Within r2SCAN+D4, a (010)-oriented surface of Al5NAs4 in Cm (film thickness 7.7 Å) is found to have an electron affinity of 3.94 eV. Within vdW-DF3-opt2, a neutral B interstitial (B(i)) in B2 LaTl (32-atom supercell) is found to have a density of states within about 0.4 eV of the Fermi energy of 0.877 states/eV per atom. Within r2SCAN, a (110)-oriented surface of HfRhPdSn in F-43m (film thickness 4.6 Å) is found to have a work function Φ of 4.09 eV. A neutral Al vacancy (V(Al)) in TiGaAl in I4_1/amd (24-atom supercell) was studied in r2SCAN, where its average outward movement of the atoms coordinating the defect site equals -0.030 angstrom and its maximum displacement of a host atom from its unrelaxed position equals 0.073 angstrom. S-site Cl (Cl(S)) (site 4 of 7) in Hf3TaS7Se in P3m1 (on 1 of 28 sublattice sites) was studied in HSE06+D3(BJ) (remark: doubtful: it includes the strain energy of another functional's geometry), where its substitution energy equals -0.62 eV. N substituting for O (next to 1 Al and 1 Mo) in Sr3Al2MoO9 in P-3m1 (11.1% N) was studied in PBEsol (remark: doubtful: the moment doesn't fit the electron count, so bands are partly filled on this k-mesh), where its total spin magnetic moment of the cell equals 0.545 μ_B and its largest on-site spin moment equals 0.094 μ_B. Within rVV10, S-site P (P(S)) (next to 1 Mo and 2 Ti) in TiMo2S3Se3 in Cm (on 1 of 9 sublattice sites) is found to have a substitution energy of 1.74 eV. A neutral Ba-on-Sr antisite in Ba2SrCa in F-43m (32-atom cell) was studied in r2SCAN, where its average outward movement of the atoms coordinating the defect site equals 0.029 angstrom and its maximum displacement of a host atom from its unrelaxed position equals 0.035 angstrom. Within r2SCAN+D3(BJ)-ATM, a (100)-oriented surface of PdGaAl in I4mm (film thickness 8.3 Å) is found to have a surface energy per unit area of 1.31 J m-2. Within MACE-MPA-0 (machine-learned potential), Ca2LaZn2Ga2 in R-3m (remark: without LO-TO splitting) is found to have a highest optical phonon frequency at Γ of 167 cm⁻¹. TiPtAu in P4/nmm was studied in PBEsol (remark: without LO-TO splitting), where its highest optical phonon frequency at Γ equals 267 cm⁻¹. The (0001) surface of Fe3Ni in R-3m (4.8 Å film) was studied in PBEsol, where its magnetic moment per atom equals 2.18 μ_B/atom. Within LDA, CsKTeSe in P3m1 is found to have a hole conductivity effective mass (directional harmonic mean) of 1.353 m0. Ti-site Mo (Mo(Ti)) in Ba2TiFeO6 in Fm-3m (on 1 of 4 sublattice sites) was studied in r2SCAN (remark: doubtful), where its substitution energy equals 0.65 eV. A neutral Te vacancy (V(Te)) (site 5 of 6) in CdZn5Te6 in P3m1 (36-atom host supercell, chemical potentials taken from the elemental phases) was studied in BEEF-vdW (remark: doubtful: it includes the strain energy of another functional's geometry), where its defect formation energy equals 2.51 eV. Within PET-OMAD-S (machine-learned potential), CuZn2Al in I4/mmm is found to have a Hill shear modulus of 19.59 GPa, a Young's modulus (Voigt–Reuss–Hill average) of 55.58 GPa, an elastic modulus C11 of 147.6 GPa, an elastic modulus C12 of 110.5 GPa, an elastic modulus C13 of 79.70 GPa and an elastic modulus C33 of 189.2 GPa. Ta5AlSi2 in Fmmm was studied in rMS-RPBEl, where its density of states within about 0.4 eV of the Fermi energy equals 0.285 states/eV per atom. A (10-10)-oriented surface of Mg5In in R32 (film thickness 7.9 Å) was studied in WC, where its work function Φ equals 3.17 eV. Si4AsN3O2 in P1 was studied in B3LYP, where its lowest photon energy hν with α ≥ 10 μm⁻¹ equals 5.578 eV, its power reflection coefficient at 589 nm equals 11.59 %, its real part of the complex refractive index at 589 nm equals 2.032, its optical constant k at λ = 589 nm equals 0.000, its real part of the complex refractive index at 193 nm equals 2.585 and its optical constant k at λ = 193 nm equals 0.509. Within r2SCAN, Fe2CoPd3 in P4/mmm is found to have a magnetic moment per atom of 1.55 μ_B/atom. The (11-20) surface of C40 TaSi2 in P6422 (7.9 Å film) was studied in LDA, where its calculated band-gap energy equals 0.00 eV. In experiments on bulk TaSi2 (P6422), the band gap is 0 eV (a metal, no gap). Within PET-MAD-S 1.6 (machine-learned potential), As-site S (S(As)) in In2AlAs2Sb in I-4m2 (on 1 of 10 sublattice sites) is found to have a substitution energy of -0.33 eV. Within PBEsol+DMFT, Nb4N3 in Fmmm is found to have a maximum long-time d-shell magnetic moment in the paramagnetic phase of 0.078 μ_B, a largest equal-time local magnetic moment of any d shell of 1.635 μ_B and a quasi-particle mass in units of the bare band mass of 1.097. Within HISS, a neutral Ca vacancy (4-fold site) in Ca3Pd2 in R-3 (30-atom cell) is found to have a density of states within about 0.4 eV of the Fermi energy of 0.367 states/eV per atom. A neutral Ti-on-Pt antisite (Ti(Pt)) (site 3 of 3) in Ti2RuPt5 in Pbam (32-atom host supercell, chemical potentials taken from the elemental phases) was studied in PET-OMat-S (machine-learned potential), where its defect formation energy equals -0.19 eV. Zr substituting for Ta (16-fold site) in Ta in P63/mmc (1 in 36) was studied in HSE12s, where its density of states within about 0.4 eV of the Fermi energy equals 0.700 states/eV per atom. Within r2SCAN, a (11-20)-oriented surface of RhCo2Ni in P3m1 (film thickness 6.4 Å) is found to have a work function Φ of 4.42 eV. A neutral Cr vacancy (Vac(Cr)) (14-fold site) in V4MoCr3 in Pmmm (32-atom host supercell, chemical potentials taken from the elemental phases) was studied in TM (remark: doubtful: it includes the strain energy of another functional's geometry), where its defect formation energy equals 3.27 eV. Within N12, a neutral H interstitial (H(i)) in In3Ga3AlSb7 in Cm (42-atom supercell) is found to have a calculated highest occupied to lowest unoccupied eigenvalue gap of 0.000 eV. SnPtS3Te in P3m1 was studied in r2SCAN+rVV10 (remark: doubtful), where its density of states within about 0.4 eV of the Fermi energy equals 0.239 states/eV per atom. Nb6NiAu in Pm-3 was studied in HSE06, where its density of states within about 0.4 eV of the Fermi energy equals 0.950 states/eV per atom. Within LDA, a neutral Pd-on-Fe antisite (Pd(Fe)) in a sheet of FePd2O6 (36-atom supercell) (remark: doubtful) is found to have an ionization potential of 7.37 eV.